At the MACE-MPA-0 (machine-learned potential) level, YOH in P4/nmm, No. 129 shows a heat of formation of -2.39 eV/atom.
According to MS2, a 2D form of Pt₂Pd₂Se₄TeS₃ (remark: doubtful: it includes the strain energy of another functional's geometry) has a heat of formation of -0.19 eV/atom.
At the SevenNet-0 (machine-learned potential) level, RhCo₂ in P3̄m1, No. 164 shows a heat of formation of 0.06 eV/atom.
At the PET-MAD-S 1.6 (machine-learned potential) level, Mg₃SbAsP₄ in P4̄3m, No. 215 shows a heat of formation of -0.18 eV/atom.
According to MACE-MPA-0 (machine-learned potential), RbK₂AuO in P4/mmm, No. 123 has a heat of formation of -0.78 eV/atom.
At the DFT (PBE) level, Ba3SrIn4O10 in P1 shows a heat of formation of -2.06 eV/atom.
According to rev-vdW-DF2, Bi₃SbS₂Te₄ in Cm, No. 8 has a heat of formation of -0.27 eV/atom.
According to MACE-MPA-0+D3(BJ) (machine-learned potential), ordered GeAs₀.₅P₀.₅ in Cm, No. 8 has a heat of formation of -0.01 eV/atom.
At the r2SCAN+D3(BJ)-ATM level, TiGeSi2N4O2 in P1 shows a heat of formation of -1.57 eV/atom.
According to DFT (PBE), NiSi₂ in Fm3̄m, No. 225 (remark: doubtful: it includes the strain energy of another functional's geometry) has a heat of formation of -0.31 eV/atom. Measurements on it find a formation enthalpy of -87.7 kJ/mol (thermochemical value of Oelsen and Samson-Himmelstjerna).
At the SCAN level, Cd2HgSeTe2 in P3m1 (remark: doubtful: it includes the strain energy of another functional's geometry) shows a heat of formation of -0.38 eV/atom.
According to DFT (PBE), TiWC in P3m1, No. 156 has a heat of formation of -0.50 eV/atom.